Cs<sub>4</sub>Cd<sub>2</sub>SeS<sub>3</sub> in Cm, monoclinic by HSE06 -> calculated band gap 3.14 eV
ZnHfO<sub>3</sub> in Pnma, orthorhombic by HSE06 -> calculated band gap 4.72 eV
CuAgGaAlO<sub>4</sub> in I-4, tetragonal by PBEsol -> calculated band gap 0.00 eV
CaMgY4O8 in Amm2 by r2SCANh+SOC -> calculated band gap 4.60 eV
orthorhombic SrLaNaSSe2 in Cmcm, No. 63, lattice fixed to that of SrLaAgSSe2 by HSE06 -> calculated band gap 2.41 eV
TiGe in P6<sub>3</sub>/mmc, hexagonal by HSE06 -> calculated band gap 0.00 eV
LaGeN<sub>2</sub>F in Cmcm, orthorhombic, -2.4% [100] uniaxial strain, lateral dimensions fixed by r2SCAN -> calculated band gap 1.92 eV
SrYAgSe<sub>3</sub> in Cmcm, orthorhombic by HSE06 -> calculated band gap 2.22 eV
Cs2MgI2Br2 in I4/mmm by HSE06 -> calculated band gap 4.11 eV
AsOF in Cc by HSE06+D3(BJ) -> calculated band gap 5.55 eV
Zn<sub>2</sub>Mg<sub>2</sub>SeTe<sub>3</sub> in R3m, rhombohedral, lattice fixed to that of Cd<sub>2</sub>Mg<sub>2</sub>SeTe<sub>3</sub> by HSE06 -> calculated band gap 1.97 eV
ordered Sb<sub>2</sub>Se<sub>0.5</sub>S<sub>0.5</sub> in P-1, triclinic by r2SCAN+rVV10 -> calculated band gap 0.00 eV
ordered SnS<sub>0.75</sub>Te<sub>0.25</sub> in C2/m, monoclinic, lattice fixed to that of Pb<sub>4</sub>S<sub>3</sub>Te by HSE06 -> calculated band gap 0.17 eV
Al<sub>5</sub>NAs<sub>3</sub>Sb in Cm, monoclinic by vdW-DF-C09 -> calculated band gap 0.00 eV
HgGaAlS<sub>3</sub>Se in P1, triclinic, (010) plane strained biaxially by -3%, remaining dimensions unchanged by MVS -> calculated band gap 2.86 eV
Ti4PdAg3 in P4/mmm by vdW-DF3-opt1 -> calculated band gap 0.00 eV
rock salt PbSe by HSE06 -> calculated band gap 0.78 eV; vs lab value: band gap = 0.26 eV (295 K, optical absorption edge)
AuSn<sub>2</sub> in Pnnm, orthorhombic, +1.5% (010) biaxial strain by HSE06 -> calculated band gap 0.00 eV; vs lab value: unstrained AuSn2 (Pbca): band gap = 0 eV (a metal, no gap)
Bi<sub>3</sub>SbGe<sub>2</sub>O<sub>10</sub> in P1, triclinic by HSE06 -> calculated band gap 3.59 eV
AcRhH<sub>6</sub> in R-3m, rhombohedral, (0001) plane strained biaxially by -3%, remaining dimensions unchanged by HSE06 -> calculated band gap 3.09 eV
Pd<sub>2</sub>CuIn in P4/mmm, tetragonal by revTPSS -> calculated band gap 0.00 eV
FeTaO<sub>4</sub> in I-4m2, tetragonal, -3.6% (001) biaxial strain by r2SCAN0 -> calculated band gap 4.59 eV
Cu<sub>3</sub>AsTe<sub>2</sub>Se<sub>2</sub> in C2, monoclinic, +2% uniaxial deformation along [001] by r2SCAN -> calculated band gap 0.00 eV
Ag<sub>5</sub>In in P-62m, hexagonal by WC -> calculated band gap 0.00 eV
SiAsH in R3m, rhombohedral, lattice fixed to that of SiPH by HSE06+D3(BJ) -> calculated band gap 2.33 eV
InGa<sub>5</sub>PAs<sub>5</sub> in P3m1, trigonal by HSE06 -> calculated band gap 0.91 eV
rhombohedral Mo2SSeTe2 in R3m, (0001) in-plane biaxial strain of +2.4% by TASK -> calculated band gap 0.20 eV
Sb<sub>2</sub>S<sub>3</sub> in P2<sub>1</sub>/c, monoclinic, -0.8% (010) biaxial strain by HSE06+D3(BJ) -> calculated band gap 2.23 eV; vs lab value: unstrained Sb2S3 (antimonite, Pnma): band gap = 1.7 eV
RbKH<sub>2</sub>I<sub>4</sub> in I222, orthorhombic by HISS -> calculated band gap 5.08 eV
ordered In<sub>0.75</sub>Al<sub>0.25</sub>Sb in Pm, monoclinic, lattice fixed to that of Ga<sub>3</sub>AlSb<sub>4</sub> by r2SCAN -> calculated band gap 0.85 eV
Hf<sub>3</sub>MoSi<sub>2</sub> in P2/m, monoclinic by HSE06 -> calculated band gap 0.00 eV
FeRu3Al8 in Immm by PBEsol (remark: doubtful: it relaxed to a cell whose proportions differ from the given one's by over 8%) -> calculated band gap 0.00 eV